Formula; Space group; Case; Functional; Remark; Result; measured
GaOsBa2O6; Fm-3m; cell parameters taken from Sr2OsGaO6; r2SCAN; -; magnetic moment 0.3 μB/atom; -
NbRu3O8; Cmmm; -3% uniaxial strain along [100]; PBE; -; calculated band gap 0.0 eV; -
In3P2As; P3m1; -; GFN1-xTB (tight binding); -; "elastic constant C44 17.96 GPa; Poisson's ratio (Hill average) 0.349; Vickers hardness (empirical estimate) 3.169 GPa; longitudinal speed of sound in a polycrystal 4.280 km/s; transverse speed of sound in a polycrystal 2.063 km/s; elastic Debye temperature 230.1 K"; -
Mg4HfSnO8; P2/m; -; SCAN; doubtful: it includes the strain energy of another functional's geometry; formation energy -3.0 eV/atom; -
Ru3Co2Si10; I4/mmm; -; PBEsol; -; volume 14 Å³/atom; -
MnBr2 (manganese dibromide); C2/m; biaxially strained by +0.8% in the (001) plane; rVV10; doubtful; electron effective mass 2.00 m_e; -
ordered Ga0.5In0.5N; P3m1; -; HSE06; -; calculated smallest direct gap 1.561 eV; Ga0.5In0.5N (alloy, wurtzite, P63mc): band gap 1.75 eV (film, 295 K, optical absorption)
pyrite-type magnesium ditelluride; Pa-3; biaxially strained by +1.5% in the (111) plane; PBEsol; -; "energy relative to the unstrained cell 3.049 meV/atom; mean in-plane stress, positive in tension 1.127 GPa"; -
ZnC2Se2; Pc; at 8 GPa; PBEsol; -; calculated band gap 0.0 eV; -
Al5Ag2Ni; Pmm2; biaxially strained by -2.4% in the (001) plane; MACE-MPA-0 (machine-learned potential); -; "energy relative to the unstrained cell 5.387 meV/atom; mean in-plane stress, positive in tension -2.133 GPa"; -
Mo2WS6; Cm; -; GFN1-xTB (tight binding); doubtful; electron effective mass 0.73 m_e; -
Pt3PdGe4; Pm; -; LDA; -; density of states within about 0.2 eV of the Fermi level 0.278 states/eV per atom; -